DFT results

Q: What does PET-OMAD-S (machine-learned potential) give for La2Mn2I (P-6m2) (+4.5% shear strain between [1-100] and [0001])?
A: The strain energy Es is 5.089 meV/atom and the τ is 1.539 GPa.

Task: estimate the optB88-vdW result for Sc5InN5Sb (P3m1, no. 156).
Answer: density of states N(E) averaged over approximately EF ± 0.4 eV 0.186 states/eV per atom

Task: estimate the GGA-PBEsol result for TaK2Cl6 (Fm-3m, no. 225) (P = 2 GPa).
Answer: density of states N(E) averaged over approximately EF ± 0.2 eV 0.689 states/eV per atom

Q: What does PET-MAD-S 1.6 (machine-learned potential) give for Ni2Ta (I4/mmm, no. 139)?
A: The mean atomic volume is 13 Å3/atom.
Measurements on it find a volume of 13.23 Å³/atom (diffraction).